Computed values

Crystal	Symmetry	Case	measured	Theory	Remark	Cell volume per atom [Å3/atom]
CaMg2N2 (calcium magnesium nitride)	P-3m1	-	-	PBE+D3(BJ)	-	12.9
alpha-Ti	P63/mmc	-	volume = 17.64 Å³/atom (diffraction)	DFT-PBE	-	17.3
W3ZrS4Se4	P-6m2	(0001) in-plane biaxial strain of -1.2%	-	GFN1-xTB (tight binding)	doubtful: it relaxed to a cell whose proportions differ from the given one's by over 8%	18.7
Lu2AuAlSe5 (lutetium gold aluminum selenide)	P3m1	external pressure of 2 GPa	-	rev-vdW-DF2	-	22.8
Sc3TaO7 (scandium tantalum oxide)	C2221	(001) in-plane biaxial strain of +1%	-	DFT-PBE	-	12.1
YGa2AlN4 (yttrium gallium aluminum nitride)	P-42m	-	-	PET-MAD-S 1.6 (machine-learned potential)	-	12.7
ScAlO3 (scandium aluminum oxide)	R-3	external pressure of 4.5 GPa	ScAlO3 (Pnma) at ambient pressure: volume = 9.30 Å³/atom (293 K, diffraction)	PET-OMat-S (machine-learned potential)	-	10.1
CuAu-ordered GaSb0.5As0.5	-	(110) in-plane biaxial strain of +1.6%	-	DFT-PBE	-	27.4
intermetallic CoNi2Cu2	R3m	(0001) in-plane biaxial strain of +0.75%	-	MACE-MPA-0 (machine-learned potential)	-	11.4
LiCH3O3	Pna21	at 1 GPa	-	PET-OMat-S+D3(BJ) (machine-learned potential)	-	9.0
intermetallic ThAu	Cmcm	-	-	DFT (r2SCAN)	-	26.1
GaBNP	P-6m2	(0001) in-plane biaxial strain of -0.5%	-	PET-OMat-S+D3(BJ) (machine-learned potential)	-	15.5
InGaAlAs3 (indium gallium aluminum arsenide)	P3m1	uniaxial [11-20] strain of -0.75%	-	PBE+D3(BJ)	-	24.7
HgCr2S4	Fd-3m	-3% uniaxial strain along [110]	-	PET-OMat-S (machine-learned potential)	-	19.5
ordered Cd0.25Mg0.75O	P4mm	-	-	PBE+D3(BJ)	-	12.3
Cd6S5Se	P3m1	-	-	DFT-PBEsol	-	25.4
PdNiSi2 (palladium nickel silicide)	P21/m	(001) in-plane biaxial strain of +1%	-	PET-OMAD-S (machine-learned potential)	-	13.4
W2TaN3	Immm	-	-	SevenNet-0 (machine-learned potential)	-	10.5
ordered Cs0.5Rb0.5PbI3	P4/mmm	-	-	DFT-PBE	-	52.5
CsCl-type AgLa	-	(001) in-plane biaxial strain of -1%	unstrained AgLa (Pm-3m): volume = 26.58 Å³/atom (diffraction)	DFT-PBE	-	28.0
MoSSe	P-6m2	-	-	optB88-vdW	-	19.7
NbSiO4	Cmmm	external pressure of 6 GPa	-	DFT-PBE	-	9.7
β-Zn2V2O7	-	external pressure of 3 GPa	Zn2V2O7 (C2/m) at ambient pressure: volume = 12.71 Å³/atom (diffraction)	DFT-PBE	-	12.3
WPI	P-6m2	-	-	PBE+D3(BJ)	-	19.5
ordered Hf0.25Ti0.75Si0.5Ge0.5	Pm	-	-	MACE-MPA-0 (machine-learned potential)	-	16.0
TiWAs2 (titanium tungsten arsenide)	Imm2	(010) in-plane biaxial strain of -1%	-	DFT-PBEsol	-	15.9
WAlN2 (tungsten aluminum nitride)	Pmm2	-	-	DFT (LDA)	-	9.4
half-Heusler TiNiGe	F-43m	-	-	DFT (LDA)	-	14.3
SnSi2Ge3	I-4m2	-	-	AM05	-	23.9
CaSO4	Pmn21	-	CaSO4 (Cmcm): volume = 12.73 Å³/atom (diffraction)	DFT-PBE	-	13.6
In3Ag5S4 (indium silver sulfide)	Cm	external pressure of 1 GPa	-	DFT-PBEsol	-	24.2
intermetallic La2AuAgAl6	P4mm	uniaxial [010] strain of +2%	-	DFT-PBEsol	-	20.8